When Cd$_2$MnI$_6$ (P-31m, trigonal) is calculated with r2SCAN+rVV10 (remark: without LO-TO splitting), the highest-frequency Γ mode without LO–TO splitting is 156 cm-1. When MnCoS2 (P-4m2) is calculated with r2SCAN+rVV10 (remark: without LO-TO splitting), the highest-frequency Γ mode without LO–TO splitting is 429 cm-1. When NaKPdH$_2$ (I4mm, tetragonal) is calculated with PET-OMAD-S (machine-learned potential) (remark: without LO-TO splitting), the highest-frequency Γ mode without LO–TO splitting is 1689 cm-1. When InAl$_3$AsP$_3$ (Amm2, orthorhombic) is calculated with DFT (PBEsol) (remark: without LO-TO splitting), the highest-frequency Γ mode without LO–TO splitting is 414 cm-1. When ordered YP$_{0.5}$Sb$_{0.5}$ (P4/mmm, tetragonal) is calculated with DFT-LDA (remark: without LO-TO splitting), the highest-frequency Γ mode without LO–TO splitting is 228 cm-1. We ran PET-OMat-S (machine-learned potential) on NbRhCu (I4mm, tetragonal) (remark: without LO-TO splitting) and found that its highest-frequency Γ mode without LO–TO splitting is 223 cm-1. We ran HSE06 hybrid DFT on Ag$_2$TeI$_4$ (I4/m, tetragonal) ((100) biaxial strain, ε = -0.8%) (remark: without LO-TO splitting) and found that its highest-frequency Γ mode without LO–TO splitting is 132 cm-1. When Nb$_2$CuCS$_2$ (P3m1, trigonal) ((11-20) biaxial strain, ε = -0.5%) is calculated with PET-OMat-S (machine-learned potential) (remark: without LO-TO splitting), the highest-frequency Γ mode without LO–TO splitting is 600 cm-1. When Pb3Sn3SeS5 (Cm) (+0.75% biaxial strain in the (100) plane) is calculated with HSE06 hybrid DFT (remark: without LO-TO splitting), the highest-frequency Γ mode without LO–TO splitting is 240 cm-1. We ran HSE06 hybrid DFT on D022 NbPd$_3$ (I4/mmm, tetragonal) ([110]–[001] shear strain: +5.4%) (remark: without LO-TO splitting) and found that its highest-frequency Γ mode without LO–TO splitting is 215 cm-1. We ran rVV10 on B2 calcium telluride (remark: without LO-TO splitting) and found that its highest-frequency Γ mode without LO–TO splitting is 78 cm-1. When AgAuN$_4$Te$_2$ (P-1, triclinic) is calculated with HSE06+D3 (remark: without LO-TO splitting), the highest-frequency Γ mode without LO–TO splitting is 2545 cm-1. We ran DFT-LDA on barium oxide (P6$_3$mc, hexagonal) (remark: without LO-TO splitting) and found that its highest-frequency Γ mode without LO–TO splitting is 388 cm-1. Experimentally, BaO (Fm-3m) has a highest zone-centre phonon of 146 cm⁻¹ (infrared TO mode). When Hf$_2$CAl (R3m, rhombohedral) is calculated with DFT (PBEsol) (remark: without LO-TO splitting), the highest-frequency Γ mode without LO–TO splitting is 616 cm-1. We ran r2SCAN meta-GGA on AgCu$_2$I$_4$ (P-42m, tetragonal) ((001) biaxial strain, ε = +1.2%) (remark: without LO-TO splitting) and found that its highest-frequency Γ mode without LO–TO splitting is 152 cm-1. We ran PET-OMat-S+D3(BJ) (machine-learned potential) on tetracyanoethylene (P2$_1$/c, monoclinic) (1.5 GPa) (remark: without LO-TO splitting) and found that its highest-frequency Γ mode without LO–TO splitting is 2291 cm-1. We ran DFT (PBEsol) on CsMg$_4$As$_3$ (P4/mmm, tetragonal) (remark: without LO-TO splitting) and found that its highest-frequency Γ mode without LO–TO splitting is 308 cm-1. We ran DFT (PBEsol) on ordered Mg$_{0.5}$Cd$_{0.5}$Te (I-42d, tetragonal) (remark: without LO-TO splitting) and found that its highest-frequency Γ mode without LO–TO splitting is 256 cm-1. When ordered Ga$_{0.4}$Al$_{0.6}$Bi (I-4m2, tetragonal) (with the lattice vectors of Ga$_2$Al$_3$Sb$_5$) is calculated with r2SCAN meta-GGA (remark: without LO-TO splitting), the highest-frequency Γ mode without LO–TO splitting is 345 cm-1. When Nb$_2$PtAu (P4/mmm, tetragonal) is calculated with DFT-LDA (remark: without LO-TO splitting), the highest-frequency Γ mode without LO–TO splitting is 241 cm-1. We ran DFT (PBEsol) on SrAu2MgGe (Imm2) (remark: without LO-TO splitting) and found that its highest-frequency Γ mode without LO–TO splitting is 247 cm-1. We ran DFT (PBEsol) on ScTiMn$_4$ (F-43m, cubic) ((111) biaxial strain, ε = -2%) (remark: without LO-TO splitting) and found that its highest-frequency Γ mode without LO–TO splitting is 387 cm-1. We ran r2SCAN meta-GGA on La$_2$LuAlO$_6$ (R-3, rhombohedral) (remark: without LO-TO splitting) and found that its highest-frequency Γ mode without LO–TO splitting is 710 cm-1. When V$_5$Ni (P2/m, monoclinic) ((001) biaxial strain, ε = +0.5%) is calculated with PET-OMat-S (machine-learned potential) (remark: without LO-TO splitting), the highest-frequency Γ mode without LO–TO splitting is 288 cm-1.